Calculated properties

- HgCu4 (space group I4/m), uniaxial [110] strain of -2%: optB88-vdW electronic DOS in a window of about ±0.2 eV centered on the Fermi energy 0.273 states/eV per atom
- ZrMoS4 (space group Pm): M11-L electronic DOS in a window of about ±0.4 eV centered on the Fermi energy 0.535 states/eV per atom
- ZrCuAl (space group Imma): PBEsol+SOC calculated electronic band gap 0.00 eV
- MgZn5CdO7 (space group Cm): AM05 (remark: doubtful: it includes the strain energy of another functional's geometry) ΔH_mix relative to MgZn6O7 (Imm2) and MgCd6O7 (Imm2) 7.753 meV/atom
- MgSrCu2 (space group P6_3/mmc): PET-OMAD-S (machine-learned potential) Hill-averaged shear modulus GH 17.64 GPa, Hill Young's modulus EH 45.89 GPa, c11 82.96 GPa, c12 43.22 GPa, c13 16.23 GPa, c33 50.26 GPa
- Ta2Fe (space group P-3m1), at 2.5 gigapascals: r2SCAN meta-GGA a-axis length 4.404 Å, cell length c 5.397 Å, theoretical density 15.31 g/cm3, average nearest-neighbor distance ⟨dNN⟩ 2.628 Å, average distance from the Ta site to its 8 nearest neighbors 2.701 Å
- 3R-MoSSe (space group R3m), at 4 gigapascals: PBEsol on HSE06 bands with spin–orbit coupling directionally averaged electron mobility at room temperature 232.4 cm²/Vs, μe in the basal plane at room temperature 213.4 cm²/Vs, electron mobility along the c axis at room temperature 270.4 cm²/Vs, μh (300 K, directional average) 319.7 cm²/Vs, hole drift mobility μp (⊥ c, T = 300 K) 407.4 cm²/Vs, μh,c (300 K) 144.3 cm²/Vs
- Mg2AgInSe4 (space group Cm): PET-MAD-S 1.6 (machine-learned potential) lowest optical phonon frequency at Γ (imaginary shown as negative) 24.68 1/cm
- MoN2F4 (space group P-1), uniaxial [100] strain of +1.6%: r2SCAN+rVV10 volume 15.8 A^3/atom
- Na2LaO6I (space group R-3), (11-20) biaxial strain, ε = -2%: DFT (PBEsol) (remark: without LO-TO splitting) ω_max(Γ) 745 1/cm
- MgZn2Sc2O6 (space group R3m), keeping the MgZn2In2O6 lattice: HSE06 hybrid DFT calculated direct band gap 4.002 eV
- NaLiRaSnSe4 (space group I-4), uniaxial [001] strain of +3.6%: r2SCAN meta-GGA static dielectric constant 9.6
- ordered HfTa0.5Nb1.5C2 (space group C2): DFT (PBEsol) electronic DOS in a window of about ±0.4 eV centered on the Fermi energy 0.329 states/eV per atom, Hill-averaged shear modulus GH 138.1 GPa, Hill Young's modulus EH 342.4 GPa, maximum phonon frequency at Γ (simulation cell) 689.4 1/cm, ΔH_mix relative to HfNb2C2 (Immm) and HfTa2C2 (Immm) -1.299 meV/atom, Poisson's ratio (Voigt–Reuss–Hill average) 0.240
- ScIr2Ga (space group Fm-3m): r2SCAN meta-GGA lowest optical phonon frequency at Γ (imaginary shown as negative) 156.1 1/cm
- ZrNi2Ge (space group P6_3/mmc): r2SCAN meta-GGA ρ(300 K) 34.6 μΩ-cm
- MgLa2ZrO6 (space group C2/m): DFT (PBEsol) (remark: without LO-TO splitting) ω_max(Γ) 690 1/cm
- tetragonal barium tungstate, initial space group I41/a: r2SCAN meta-GGA c33 85.00 GPa, c44 28.39 GPa, Poisson's ratio (Voigt–Reuss–Hill average) 0.318, isotropic aggregate VP 3.942 km s⁻¹, shear sound speed (polycrystalline) 2.036 km s⁻¹, ΘD (elastic) 264.6 K
- double perovskite Ba2ScNbO6 (space group Fm-3m), at 16 GPa: r2SCAN meta-GGA a-axis length 8.020 Å, theoretical density 6.547 g/cm3, average nearest-neighbor distance ⟨dNN⟩ 2.144 Å, minimum first-shell coordination distance d_min of Sc 2.051 Å, maximum first-shell bond length around scandium 2.051 Å, ΔV/V0 -7.945 %; vs measured: Ba2ScNbO6 (Fm-3m) at ambient pressure: a = 8.234 Å (X-ray powder diffraction)
- GaAl2N2Sb (space group P21): r2SCAN meta-GGA directional harmonic mean hole mass ⟨1/mh*⟩⁻¹ 0.472 m_0, Hill-averaged shear modulus GH 68.10 GPa, Hill Young's modulus EH 173.6 GPa, Poisson's ratio (Voigt–Reuss–Hill average) 0.275, isotropic aggregate VP 6.578 km s⁻¹
- SrFeIrSe6 (space group P312): DFT (PBEsol) electronic DOS in a window of about ±0.2 eV centered on the Fermi energy 0.495 states/eV per atom, spin polarisation near the Fermi level -7.93 %, Hill-averaged shear modulus GH 18.61 GPa, Hill Young's modulus EH 49.94 GPa, c11 115.8 GPa, c12 71.00 GPa
- PbSnSeTe (space group P2/m): DFT-LDA volume 28.7 A^3/atom
- Zr2Ta2SiGe (space group Imma): PET-OMAD-S (machine-learned potential) (remark: without LO-TO splitting) ω_max(Γ) 341 1/cm
- Cu3Au-type Mn3Ge, (001) biaxial strain, ε = +2%: optB86b-vdW volume 12.0 A^3/atom
- Cu4Sn (space group I4/m), (001) biaxial strain, ε = +1.6%: AM05 volume 13.4 A^3/atom
- Hf3TaPt8 (space group Immm): r2SCAN meta-GGA theoretical density 18.64 g/cm3, average nearest-neighbor distance ⟨dNN⟩ 2.757 Å, a-axis length 4.843 Å, unit-cell parameter b 8.627 Å, cell length c 9.712 Å, average distance between Hf and its 10 nearest neighbours 2.828 Å
- YNbN2 (space group R-3m): DFT (PBEsol) orientationally averaged ρλ figure of merit 10.43 10⁻¹⁶ Ω m², ρλ perpendicular to the c-axis 8.923 10⁻¹⁶ Ω m², c-axis resistivity–mean free path product 15.74 10⁻¹⁶ Ω m², Poisson's ratio (Voigt–Reuss–Hill average) 0.246, isotropic aggregate VP 7.868 km s⁻¹, shear sound speed (polycrystalline) 4.569 km s⁻¹
- CrRh3 (space group Pm-3m): DFT (PBEsol) electronic DOS in a window of about ±0.2 eV centered on the Fermi energy 0.906 states/eV per atom, ⟨vF⟩ 4.848 10⁵ m/s, spin polarisation near the Fermi level 39.22 %, max. atomic spin moment ms 1.677 μB
- RbHgAuS2 (space group Cmme): MACE-MPA-0 (machine-learned potential) ΔHf -0.50 eV per atom
- In4GaPAs4 (space group R3m): r2SCAN meta-GGA (remark: without LO-TO splitting) ω_max(Γ) 347 1/cm
- Ir4BiSb3P4 (space group P1): r2SCAN meta-GGA electron effective mass 0.39 m_0
- BeZnSe2 (space group P3m1), uniaxial [0001] strain of -3%: r2SCAN meta-GGA κl,avg (300 K) 23.59 W/m·K, lattice thermal conductivity perpendicular to the c axis at room temperature 25.72 W/m·K, c-axis phonon thermal conductivity κph at room temperature 19.34 W/m·K, Tr(κL)/3 at room temperature with zero isotopic mass variance 25.91 W/m·K
- LaNi3Si (space group P4mm), keeping the LaPd3Si lattice: DFT (PBEsol) electronic DOS in a window of about ±0.2 eV centered on the Fermi energy 0.857 states/eV per atom, orientationally averaged unscreened plasma frequency 3.394 eV, in-plane Drude plasma frequency 3.054 eV, c-axis Drude plasma frequency 3.989 eV, orientationally averaged ρλ figure of merit 14.93 10⁻¹⁶ Ω m², ρλ perpendicular to the c-axis 16.97 10⁻¹⁶ Ω m²